Computed values

formula & symmetry & system & theory & remark & result & observed \\
\hline
K2MgO2 & Immm & - & MACE-MPA-0 (machine-learned potential) & - & lowest zone-center optical phonon frequency (negative if imaginary) 75.18 cm^-1 & - \\
GaZnAu & F$\bar{4}$3m & - & MACE-MPA-0 (machine-learned potential) & - & compression modulus 71 GPa & - \\
β-magnesium arsenide & - & - & GW (G0W0@PBE) & - & calculated bandgap energy 1.30 eV & Mg3As2 (cubic, Ia-3): band gap = 2.6 eV \\
ordered NiGe$_{0.5}$Si$_{0.5}$ & Pmc2$_{1}$ & - & PBEsol & - & volume 12.5 Å3/atom & - \\
SiO2 & P6222 & +1.5% uniaxial strain along [1-100] & r2SCAN & doubtful & directional harmonic mean hole mass ⟨1/m$_{h}$*⟩⁻¹ 2.457 m₀ & - \\
HfCdCu$_{2}$O$_{4}$ & P4mm & - & PBE & - & calculated bandgap energy 0.00 eV & - \\
ordered W$_{0.5}$Mo$_{0.5}$S$_{2}$ & - & isolated sheet, at the lattice parameters of WMoSe$_{4}$ & HSE06 & - & calculated min. direct gap 1.870 eV & - \\
layered Li2MnO3 & C2/m & -1.5% uniaxial strain along [100] & MACE-MPA-0 (machine-learned potential) & not the ground state & strain energy E$_{s}$ 1.488 meV/atom; longitudinal stress in uniaxial tension (+) or compression (−) -3.680 GPa & - \\
In2GaNSb2 & P3m1 & - & PBE & - & elastic constant C$_{33}$ 98.51 GPa; elastic constant C$_{44}$ 19.88 GPa; VRH Poisson's ratio 0.321; polycrystalline longitudinal sound velocity 3.603 km s⁻¹; polycrystalline transverse sound velocity 1.851 km s⁻¹; Debye temperature from elastic constants 205.8 K & - \\
ReNbS$_{4}$ & P$\bar{6}$m2 & - & PET-OMat-S (machine-learned potential) & doubtful: it includes the strain energy of another functional's geometry & E$_{form}$ -0.64 eV per atom & - \\
NbZnLi$_{2}$O$_{4}$ & P$\bar{6}$m2 & - & PBE & - & calculated bandgap energy 0.00 eV & - \\
ordered GaTe$_{0.5}$Se$_{0.5}$ & R3m & +1% equibiaxial strain in (0001) & SevenNet-0+D3(BJ) (machine-learned potential) & - & strain energy E$_{s}$ 1.237 meV/atom; mean biaxial stress (tension positive) 0.726 GPa & - \\
Zr$_{3}$Si$_{3}$N$_{8}$ & C2 & external pressure of 4 GPa & r2SCAN & - & longest center-to-vertex distance in the N coordination polyhedron 1.839 Å; ΔV/V -2.146 % & - \\
Zr2SiN4 & R3m & - & SevenNet-0 (machine-learned potential) & - & lowest zone-center optical phonon frequency (negative if imaginary) -60.16 cm^-1 & - \\
vacancy-ordered double perovskite cesium tin(IV) iodide & - & +2% axial strain in the [001] direction & PBEsol & - & volume 43.0 Å3/atom & unstrained Cs2SnI6 (Fm-3m): volume = 43.67 Å³/atom (293 K, diffraction) \\
cubic ReO3 & Pm-3m & +2% uniaxial strain along [001] & LDA & - & volume 12.9 Å3/atom & unstrained ReO3 (Pm-3m): volume = 13.02 Å³/atom (diffraction) \\
Pt6AgIn & P4/mmm & - & r2SCAN & - & E$_{form}$ -0.20 eV per atom & - \\
Mo$_{3}$W$_{3}$B$_{2}$P$_{2}$ & Amm2 & - & PBEsol & - & E$_{form}$ -0.30 eV per atom & - \\
SnMgO2 & P4mm & - & LDA & - & calculated bandgap energy 1.37 eV & - \\
AgRb$_{5}$Te$_{3}$ & P$\bar{6}$2m & - & LDA & doubtful & directional harmonic mean hole mass ⟨1/m$_{h}$*⟩⁻¹ 2.882 m₀ & - \\
Hf$_{3}$GeO$_{8}$ & Pmm2 & external pressure of 3 GPa & PBEsol & - & volume 10.5 Å3/atom & - \\
tantalum (Ta) & Im$\bar{3}$m & - & WC & - & density of states within about 0.2 eV of the Fermi energy 1.311 states/eV per atom; average band velocity magnitude at E$_{F}$ 6.117 10⁵ m/s & - \\
PbSn$_{2}$Si$_{5}$ & Cmm2 & +2% equibiaxial strain in (001) & revPBE & - & density of states within about 0.2 eV of the Fermi energy 0.064 states/eV per atom & - \\
ordered Sn$_{0.125}$Ge$_{0.875}$ & Amm2 & -2% axial strain in the [100] direction & PBEsol & - & density of states within about 0.2 eV of the Fermi energy 0.056 states/eV per atom; strain energy E$_{s}$ 2.924 meV/atom; longitudinal stress in uniaxial tension (+) or compression (−) -1.893 GPa & - \\
AgVOSe & Pmm2 & - & PBEsol & - & density of states within about 0.2 eV of the Fermi energy 0.474 states/eV per atom; average band velocity magnitude at E$_{F}$ 2.842 10⁵ m/s; spin polarisation in the vicinity of the Fermi level 58.93 %; max. atomic spin moment m$_{s}$ 1.744 Bohr magnetons & - \\
AlGa$_{2}$N$_{3}$ & P$\bar{3}$m1 & external pressure of 8 GPa & PBE & - & average electron effective mass 0.28 m₀ & - \\
TiHfPb$_{2}$O$_{6}$ & P4mm & - & PBEsol & doubtful & elastic constant C$_{33}$ 132.3 GPa & - \\
SnGeSiO$_{6}$ & P2 & - & LAK & - & calculated bandgap energy 3.35 eV & - \\
FeSrCO$_{2}$ & P4/mmm & -0.75% axial strain in the [001] direction & r²SCAN+rVV10 & - & magnetic moment 0.37 Bohr magnetons per atom & - \\
ordered Hg$_{0.5}$Zn$_{0.5}$S & Cm & - & GLLB-SC & - & average electron effective mass 0.12 m₀ & - \\
trinickel boride (Ni$_{3}$B) & Pnma & +2.4% axial strain in the [010] direction & r2SCAN & - & density of states within about 0.4 eV of the Fermi energy 0.830 states/eV per atom; strain energy E$_{s}$ 3.383 meV/atom; longitudinal stress in uniaxial tension (+) or compression (−) 4.822 GPa & - \\
ordered Ga$_{0.5}$Al$_{0.5}$As & Cm & chemically ordered, P3m1 & GFN1-xTB (tight binding) & - & volume 22.8 Å3/atom & - \\